compound & space group & functional & result & experiment \\
\hline
NiRh₃In₄ intermetallic & I4/mmm, No. 139 & DFT (r2SCAN) & formation energy -0.39 eV per atom & - \\
magnesium manganese oxide MgMn₄O₈ & R-3m, No. 166 & r2SCAN+SOC & magnetic anisotropy constant 0.31 MJ/m³; magnetic anisotropy energy 0.071 meV per magnetic atom & - \\
Hg₂VO₃(AsO₄) & Cm, No. 8 & DFT (r2SCAN) & energy above hull 14 meV/atom; cohesive energy 3.96 eV/atom; density 6.65 g/cm³; formation energy with spin-orbit coupling -1.376 eV/atom & - \\
MoAs₂S & C2/m, No. 12 & DFT (r2SCAN) & electrons per atom (filled shells, S 3p) 4.3; band centre from the Fermi level (filled shells, S 3p) -4.06 eV & - \\
V₂Co₂Pt intermetallic & P4/mbm, No. 127 & DFT (r2SCAN) & mean interband ε2 from 800 to 2500 nm 47 & - \\
palladium tin phosphide Pd₃Sn₂P & Cmc2₁, No. 36 & DFT (r2SCAN) & states at Fermi level with spin-orbit coupling 0.30 per eV per atom & - \\
C₁₁H₁₁ClN₂Sn & P-1, No. 2 & r2SCAN+rVV10 & electrons per atom (filled shells, N 2p) 3.5; band centre from the valence band top (filled shells, N 2p) -5.28 eV; electrons per atom (filled shells, H 1s) 0.7; band centre from the valence band top (filled shells, H 1s) -5.96 eV; electrons per atom (filled shells, Sn 5s) 1.7; band centre from the valence band top (filled shells, Sn 5s) -4.78 eV & - \\
C5H8BrCuF2NO2 & P21/m & r2SCAN+rVV10 & volume 10.3 Å³ per atom & volume = 10.76 Å³/atom (89 K, diffraction) \\
Y2Ni3PdGa4 & P-4m2 & DFT (r2SCAN) & unscreened plasma energy of free electrons 4.36 eV; least unscreened plasma energy over polarisations 3.15 eV; lowest plasmon 14.09 eV; plasmonic quality −ε1/ε2 at 633 nm 0.40; sunlight absorbed by an opaque piece 36 %; daylight through a 10 nm film 31 % & - \\
strontium zinc germanide SrZnGe & P6₃/mmc, No. 194 & DFT (r2SCAN) & formation energy -0.61 eV per atom & - \\
BaCeCuSe3 & Cmcm & hybrid DFT (HSE06) & computed band gap 1.98 eV & - \\
Co₃Pt₁₂Cu intermetallic & P4/mmm, No. 123 & DFT (r2SCAN) & field gradient Vzz (Cu) 0.17 ×10²¹ V/m²; field gradient's asymmetry (Cu) 0.00; quadrupole coupling size (Cu) 0.889 MHz; highest NQR line (Cu) 0.445 MHz & - \\
Sm₂Co₃Ga₉ intermetallic & Cmcm, No. 63 & DFT (r2SCAN) & nearest neighbours (Co–Ga) 2.51 Å; nearest neighbours (Sm–Ga) 2.98 Å & - \\
In₃Ga₂Bi₂ intermetallic & C2/m, No. 12 & r2SCAN+rVV10 & absorption of a small sphere in water (400 to 700 nm) 8.4 μm²/μm³; absorption of a small sphere in water (700 to 1350 nm) 2.5 μm²/μm³ & - \\
Li₂Sr₆Cr₂ON₈ & P-1, No. 2 & DFT (r2SCAN) & mean Bader charge (Li) 0.87 e; mean Bader charge (Sr) 1.49 e; mean Bader charge (Cr) 1.73 e; mean Bader charge (O) -1.59 e; mean Bader charge (N) -1.57 e & - \\
Zr3NiIr2ZnIn2 & Amm2 & DFT (r2SCAN) & plasma frequency 2.76 eV; rms Fermi velocity 2.87 ×10⁵ m/s; resistivity times mean free path 20.6 ×10⁻¹⁶ Ω m²; lowest plasma frequency 1.77 eV; highest plasma frequency 3.96 eV; resistivity times mean free path along best axis 10.8 ×10⁻¹⁶ Ω m² & - \\